Crystal; Symmetry; Case; Method; Remark; Result; observed
PuAl2; Cmmm; -; PBEsol; -; largest on-site spin moment 4.506 μB; -
Co5 Mn1 P1; P4/mmm; -; MACE-MPA-0 (machine-learned potential); -; bulk modulus B_0 173 GPa; -
C5H14ClN3; P21/c; at 4 GPa; rVV10; -; average volume per atom 7.2 A^3/atom; C5H14ClN3 (P21/c) at ambient pressure: volume = 8.96 Å³/atom (143 K, diffraction)
Cu2 Mo1 Ti5; I4/mmm; -; OFR2; -; near-Fermi-level density of states (DOS, window half-width ≈ 0.2 eV) 1.344 states/eV per atom; -
hcp Co; P63/mmc; -2.4% [1-100] uniaxial strain, lateral dimensions fixed; MACE-MPA-0 (machine-learned potential); -; "total energy per atom referenced to zero strain 7.078 meV atom⁻¹; longitudinal stress in uniaxial tension (+) or compression (−) -9.100 GPa"; -
Co3 Cu5 Pt4; P3m1; -; PBEsol; -; "elastic constant C13 134.1 GPa; elastic constant C33 332.8 GPa; elastic constant C44 50.55 GPa; largest on-site spin moment 1.840 μB; Poisson's ratio ν_H in the Hill approximation 0.336; polycrystalline longitudinal elastic wave velocity v_l 4.832 km/s"; -
Si1 W7; Fmmm; -; PBEsol; doubtful: it relaxed to a cell whose proportions differ from the given one's by over 8%; average volume per atom 15.3 A^3/atom; -
Ba1 Cl4 Sn1; P4/mmm; -; r2SCAN; -; Debye temperature Θ_D from the average sound velocity 181.4 K; -
La2SbSe; Fd-3m; +1.2% biaxial strain in the (001) plane; r2SCAN; -; calculated VBM–CBM gap 0.00 eV; -
AuBGeS4; I-4; -; PBEsol; without LO-TO splitting; highest Γ-point phonon frequency 651 cm^-1; -
Cu1 Mn1 Rb1 Te2; I-4m2; -; MS-PBEl; -; m_e* 1.27 m_0; -
Ti2Fe7; Fmmm; -; r2SCAN; doubtful; "near-Fermi-level density of states (DOS, window half-width ≈ 0.2 eV) 0.625 states/eV per atom; near-E_F spin polarization -33.09 %; largest on-site spin moment 2.768 μB"; -
AuIn2SnBi; P3m1; -; SCAN+rVV10; -; average volume per atom 26.5 A^3/atom; -
Al2 F8 Hf1; C2/m; -; PBEsol; -; hole effective mass m_h* harmonically averaged over directions 1.875 m_0; -
Se4 Te2 Ti2 Zr1; P-3m1; -; vdW-DF2; -; average volume per atom 28.5 A^3/atom; -
Al2 As6 Ga1 In3; C222; -; MS0; -; calculated E_g^dir 0.834 eV; -